Simulation summary

r2SCAN meta-GGA run on Ni9Mo2Ti in #69 finished: D(E) averaged from about 0.4 eV below to about 0.4 eV above E_F = 0.651 states/eV per atom
r2SCAN meta-GGA run on Zn2CdMgSe3S in #8 finished: average volume per atom = 24.2 Å³/atom
AFQMC run on wurtzite BP finished: energy of cohesion = 5.250 eV per atom [observed: BP (F-43m): cohesive energy 5.14 eV per atom (with the zero-point energy taken out)]
DFT (PBEsol) run on Sr2Ra4Se3S3 in #5 (remark: doubtful) finished: average electron effective mass = 0.42 m₀
r2SCAN meta-GGA run on PtFeMn in #44, same cell size and shape as MnFeNi finished: magnetic moment per atom = 2.07 μ_B/atom
DFT (PBEsol) run on Mn2Co4In5Ga in I4/mmm finished: crystallographic density D_x = 9.321 g/cm^3, mean NN distance = 2.642 Å, unit-cell parameter a = 4.185 Å, length of lattice vector c = 20.12 Å, average distance between Ga and its 8 nearest neighbours = 2.559 Å, average distance between In and its 8 nearest neighbours = 2.710 Å
DFT (PBEsol) run on K2TlCsI4 in #10 finished: Hill-averaged shear modulus G_H = 5.63 GPa, E_VRH = 14.72 GPa, Poisson's ratio ν_H in the Hill approximation = 0.307, polycrystalline longitudinal sound velocity = 2.193 km/s, shear sound speed (polycrystalline) = 1.157 km/s
HSE06 hybrid DFT run on Mg2CdAu3Zn2 in Immm finished: average volume per atom = 17.5 Å³/atom
HSE12s run on CuEuSF in #129 finished: magnetic moment per atom = 1.75 μ_B/atom
MS0 run on Cu2Ru in #139 finished: average volume per atom = 12.1 Å³/atom
r2SCAN meta-GGA run on CuBC4N4 in #215, +1.2% equibiaxial strain in (111) finished: minimum optical phonon frequency ω_min at the Γ point (imaginary modes negative) = 85.54 cm^-1, mean clamped-ion dielectric constant = 3.107, zero-frequency electronic refractive index (directional average) = 1.763, birefringence Δn (n_e − n_o) = -0.017
PET-OMat-S (machine-learned potential) run on PdV in #129 finished: C44 = 48.25 GPa, Poisson's ratio ν_H in the Hill approximation = 0.428
DFT (PBEsol) run on K4Li4SeSTe2 in I4mm finished: mean clamped-ion dielectric constant = 4.295, zero-frequency electronic refractive index (directional average) = 2.073, birefringence Δn (n_e − n_o) = -0.061
WC run on ZnCo2V in #123 finished: D(E) averaged from about 0.2 eV below to about 0.2 eV above E_F = 1.227 states/eV per atom, ⟨v_F⟩ = 1.649 10⁵ m/s
r2SCAN+SOC run on Sr2Zn3Al in P-6m2 finished: average volume per atom = 25.4 Å³/atom
MACE-MPA-0 (machine-learned potential) run on InTl2ScCl6 in #146, uniaxial strain ∥ [1-100]: -1.5% finished: average volume per atom = 33.9 Å³/atom
Stillinger-Weber (force field) run on ZnCd7Te8 in #156 finished: Hill-averaged shear modulus G_H = 19.93 GPa, E_VRH = 51.98 GPa, C11 = 73.90 GPa, C12 = 32.15 GPa, C13 = 28.03 GPa, C33 = 73.74 GPa
r2SCAN meta-GGA run on CdLiNaO2 in #156 finished: static dielectric constant κ = 9.8
HSE06+D3(BJ) run on TiHf2SSe5 in #156 finished: calculated minimum vertical band gap = 0.782 eV
BEEF-vdW run on Ga2As2STe5 in #160 finished: average volume per atom = 28.0 Å³/atom
r2SCAN meta-GGA run on NiCu3 in #139, same cell size and shape as Cu3Al finished: D(E) averaged from about 0.2 eV below to about 0.2 eV above E_F = 0.504 states/eV per atom, ⟨v_F⟩ = 5.136 10⁵ m/s, largest local spin magnetic moment μ_spin = 0.000 μ_B, polarization-averaged intraband plasma energy = 5.888 eV, unscreened plasma energy in the basal plane = 5.786 eV, ħω_p,c = 6.087 eV
BEEF-vdW run on BaScGeF in P4/nmm, -1% biaxial strain in the (110) plane finished: average volume per atom = 25.7 Å³/atom
DFT (PBEsol) run on Zn3Hg2Se5 in #160 finished: bulk elastic modulus = 58 GPa
HISS run on Ti3RuCN in #38 finished: average volume per atom = 11.9 Å³/atom
EV93 run on V2Mg2O7 in #12, -0.5% equibiaxial strain in (100) finished: mean clamped-ion dielectric constant = 4.108, zero-frequency electronic refractive index (directional average) = 2.027
r2SCAN meta-GGA run on Rh2PtCu3 in Amm2, +6.75% shear strain between [100] and [010] finished: D(E) averaged from about 0.2 eV below to about 0.2 eV above E_F = 1.065 states/eV per atom, strain energy = 18.55 meV per atom, σ_shear = 6.849 GPa
r2SCAN meta-GGA run on TlRb2NaF6 in #148, -2.25% equibiaxial strain in (0001) finished: minimum optical phonon frequency ω_min at the Γ point (imaginary modes negative) = -42.92 cm^-1, mean clamped-ion dielectric constant = 2.210, zero-frequency electronic refractive index (directional average) = 1.487, birefringence Δn (n_e − n_o) = 0.003
MACE-MPA-0+D3(BJ) (machine-learned potential) run on SnMgO3 in #11, -3% equibiaxial strain in (001) finished: minimum optical phonon frequency ω_min at the Γ point (imaginary modes negative) = 85.57 cm^-1
r2SCAN meta-GGA run on TiP-type ZrAs, initialized in the P63/mmc phase finished: D(E) averaged from about 0.2 eV below to about 0.2 eV above E_F = 0.330 states/eV per atom
r2SCAN meta-GGA run on CsKSb2SSe3 in P1, -1.5% biaxial strain in the (001) plane finished: strain energy = 1.053 meV per atom, avg. in-plane stress (+ = tension) = -0.311 GPa
DFT (PBEsol) run on V2MoRu in Fm-3m finished: Poisson's ratio ν_H in the Hill approximation = 0.294, polycrystalline longitudinal sound velocity = 6.880 km/s, shear sound speed (polycrystalline) = 3.718 km/s, θ_D from elastic constants = 518.7 K
r2SCAN meta-GGA run on CaSr3Se8 in #3, uniaxial strain ∥ [001]: +1.6% finished: strain energy = 0.661 meV per atom, tension-positive uniaxial stress = 0.462 GPa